At the MS-B86bl level, Ti5IrGa2 (space group I4/mmm) shows a V/N of 15.6 Å³/atom. At the r2SCAN meta-GGA level, Ba3TiAl2O9 (space group P-3m1) shows a V/N of 12.3 Å³/atom. According to r2SCAN meta-GGA, Sn3Ge2Si (space group P3m1) (+1.5% (0001) biaxial strain, out-of-plane dimension fixed) has a mean nearest-neighbour (NN) spacing of 2.619 Å, a shortest bond length from Ge to its first coordination sphere of 2.414 Å and a longest Ge–neighbour distance in the first coordination sphere of 2.681 Å. According to DFT-LDA, NbPt2Se3Te3 (space group P3m1) has a density of states N(E) averaged over approximately EF ± 0.2 eV of 0.486 states/eV per atom. At the DFT (PBEsol) level, VAu6Cu (space group P4/mmm) shows a V/N of 16.4 Å³/atom. At the GFN1-xTB (tight binding) level, W2TiS2Se4 (space group P3m1) (remark: doubtful: it relaxed to a cell whose proportions differ from the given one's by over 8%; without LO-TO splitting) shows an ω_max(Γ) of 345 cm-1. According to rev-vdW-DF2, Mn2PtPdNi2 (space group P4/mmm) has a V/N of 13.2 Å³/atom. According to AM05, PtTe (space group P63/mmc) has a density of states N(E) averaged over approximately EF ± 0.2 eV of 0.538 states/eV per atom and a mean Fermi speed of 6.810 10⁵ m/s. According to r2SCAN meta-GGA, Sr2CoGe (space group R3m) (-1% uniaxial deformation along [0001]) (remark: doubtful) has a mean Fermi speed of 2.931 10⁵ m/s. At the r2SCAN meta-GGA level, Rb2TeO2F4 (space group I4/m) shows a calculated band gap Eg of 4.01 eV. According to SevenNet-l3i5 (machine-learned potential), Cu3AuMg6 (space group Amm2) has a Voigt–Reuss–Hill shear modulus of 16.14 GPa, an aggregate Young's modulus Y (VRH) of 44.19 GPa, a Poisson's ratio from the Hill-averaged bulk and shear moduli of 0.369, a polycrystalline P-wave velocity of 3.915 km/s, a polycrystalline shear wave velocity of 1.784 km/s and an elastic Debye temperature θD of 230.8 K. At the PET-OMat-S (machine-learned potential) level, LaVO3 (space group Imma) shows a V/N of 12.6 Å³/atom. Experimentally, LaVO3 (Pnma) has a volume of 12.08 Å³/atom (diffraction).